[HSE06, with r²SCAN's spin-orbit correction] Ga4SnSb2Te (I-42m): calculated band gap in the cell = 0.60 eV
[r²SCAN+U] GeV3O9 (Cc) (remark: the magnetic order is undecided): largest atomic moment = 0.57 μB, magnetisation = 0.06 T, lead of parallel spins over the best other order = 1 meV per magnetic atom
[derived from r²SCAN and from AFQMC on cohesion (with the RPA's size correction)] wolframite-type MgWO4 (P2/c): cohesive energy by AFQMC per volume = 0.563 eV/Å³
[DFT-r2SCAN] Dy4NiAl (F-43m), (311) face, spin-restricted: surface energy = 1.24 J/m2
[DFT-r2SCAN] TaMnP (Pnma), (101) face: surface energy = 2.47 J/m2
[DFT-r2SCAN] Fe13Ge2 (P-1), (131) face: surface energy = 2.21 J/m2
[DD-RSH-CAM with spin-orbit coupling] β-InSe (P63/mmc): calculated band gap = 1.51 eV [measured: band gap 1.34 eV (as the energy of the lowest free exciton, at 17 K, by optical absorption, on a single crystal)]
[the RPA on the volume (on r²SCAN's orbitals)] Zn3(AsO4)2·4H2O (P-1): volume by the RPA = 9.74 Å³ per atom
[G0W0@r²SCAN, before the exciton] wolframite InNbO4: calculated band gap by G0W0, before the exciton = 5.13 eV
[DFT-r2SCAN] Ba4Ir2O9 (P321): shear modulus = 33 GPa, Young's modulus = 89 GPa
[DFT-PBEsol] Y2AuS (Cmcm): magnetic moment = 0.00 μB/atom
[r²SCAN+U] BiCo2O6 (P-31m): bulk modulus = 192 GPa